Crystal; Symmetry; Case; Method; Remark; Result; expt.
hexagonal ZrO; P-62m; -0.8% uniaxial strain along [1-100]; PET-MAD-S 1.6 (machine-learned potential); -; "strain energy Es 0.689 meV/atom; axial stress under uniaxial loading (tensile positive) -2.188 GPa"; -
OsRuP4; P2/m; on the lattice of OsRuAs4; DFT-PBEsol; doubtful; "average ε∞ 21.17; zero-frequency electronic refractive index (directional average) 4.601"; -
ReSSe; P-3m1; -; LDA+SOC; -; calculated Eg 0.00 eV; ReSSe (alloy, P-1): optical gap 1.39 eV (exciton peak in optical absorption)
CsRbZn2Bi2; P-3m1; -; DFT-r2SCAN; -; enthalpy of formation -0.38 eV/atom; -
Ag8Mo; I4/mmm; -; SevenNet-l3i5 (machine-learned potential); -; "elastic stiffness coefficient c44 41.00 GPa; Poisson's ratio (Voigt–Reuss–Hill average) 0.368; longitudinal acoustic velocity (polycrystalline average) 3.681 km/s; polycrystalline shear wave velocity 1.683 km/s; elastic Debye temperature θD 214.7 K"; -
AgCd2Fe; P4/mmm; biaxially strained by +1% in the (001) plane; MACE-MPA-0 (machine-learned potential); without LO-TO splitting; highest-frequency Γ mode without LO–TO splitting 180 1/cm; -
RuCa2H6; Fm-3m; -; DFT-PBEsol; -; "G_VRH 43.97 GPa; E_VRH 106.4 GPa; elastic stiffness coefficient c11 129.4 GPa; elastic stiffness coefficient c12 26.97 GPa; elastic stiffness coefficient c44 39.72 GPa"; -
Mg2Zn3S3Te2; R3m; -; DFT-PBEsol; -; "G_VRH 20.40 GPa; E_VRH 54.41 GPa; elastic stiffness coefficient c11 84.39 GPa; elastic stiffness coefficient c12 40.75 GPa; elastic stiffness coefficient c13 34.13 GPa"; -
InAlTe2; Cm; -; MS1; -; harmonic mean of the directional hole effective masses 0.388 m₀; -
rock-salt GaN; Fm-3m; uniaxially strained by -2% along [001]; DFT-r2SCAN; -; average volume per atom 9.4 Å³/atom; unstrained GaN (P63mc): volume 11.52 Å³/atom (diffraction)
TiS2; P63mc; -; DFT (LDA); -; DOS near EF (about ±0.2 eV) 0.265 states/eV per atom; -
WCs2O4; I-42m; -; DFT-r2SCAN; -; enthalpy of formation -2.31 eV/atom; -
Zn2TiSi; P4/mmm; -; DFT-HSE06; -; enthalpy of formation -0.31 eV/atom; -
Al2InP2Sb; Cm; -; AM05; -; calculated Eg 1.07 eV; -
CsSbSTe; R3m; -; DFT-PBEsol; -; average volume per atom 32.9 Å³/atom; -
GaKTe2; I-42d; -; DFT-HSE06; -; calculated direct band gap 2.183 eV; -
Sn4GeS4Se6; P3m1; -; MGGAC; -; effective mass of electrons 0.56 m₀; -
CaPdCuGe2; I-4m2; -; DFT-HSE06; -; calculated Eg 0.00 eV; -
ZrTa2Nb3; P4/mmm; -; DFT-r2SCAN; -; "DOS near EF (about ±0.2 eV) 1.465 states/eV per atom; free-carrier plasma energy averaged over all directions 6.411 eV; ħω_p,ab 7.051 eV; bare c-axis plasma frequency ωp,c 4.886 eV; ρ0λ averaged over transport directions 5.685 10⁻¹⁶ Ω m²; ρλ perpendicular to the c-axis 4.746 10⁻¹⁶ Ω m²"; -
FeAs2O; Pmc21; uniaxially strained by -2.4% along [100]; rVV10; -; magnetization M 0.00 μ_B/atom; -
SnAlCaGe2; Cm; -; r²SCAN+SOC; -; DOS near EF (about ±0.4 eV) 0.221 states/eV per atom; -
Rb2Cs2TeHI; Imm2; -; rev-vdW-DF2; -; "polycrystalline shear wave velocity 1.250 km/s; elastic Debye temperature θD 117.7 K"; -
La2LuScO6; P-6m2; -; DFT-r2SCAN; -; effective mass of electrons 0.55 m₀; -
TaLaO4; Cmc21; -; DFT-PBEsol; -; enthalpy of formation -3.29 eV/atom; -
hexagonal Mn3Ge; P63/mmc; -; PBEsol+DMFT; -; "maximum PM-phase persistent d-shell moment 3.079 μB; largest instantaneous d-shell moment m_inst 3.366 μB"; -
Ni3Si; I4/mmm; -; r²SCAN-L; -; average volume per atom 10.6 Å³/atom; -
Al5CoMo; P4/mmm; -; DFT-PBEsol; -; "elastic stiffness coefficient c13 96.25 GPa; elastic stiffness coefficient c33 248.9 GPa; elastic stiffness coefficient c44 84.69 GPa; highest spin moment of any atom 0.528 μB; Poisson's ratio (Voigt–Reuss–Hill average) 0.278; longitudinal acoustic velocity (polycrystalline average) 7.086 km/s"; -
Zn4Pt2Rh; I4/mmm; -; DFT-PBEsol; -; K0 164 GPa; -
Pd2MgSr; R-3m; -; BLYP; -; enthalpy of formation -0.78 eV/atom; -
LiCsTeO4; F-43m; -; DFT-r2SCAN; without LO-TO splitting; highest-frequency Γ mode without LO–TO splitting 861 1/cm; -
RbNaLi2S2; P4mm; -; DFT-PBEsol; doubtful; lattice contribution to the c-axis thermal conductivity at 300 K 0.995 W/mK; -
NbMo; C2/m; -; MACE-MPA-0 (machine-learned potential); -; enthalpy of formation -0.09 eV/atom; -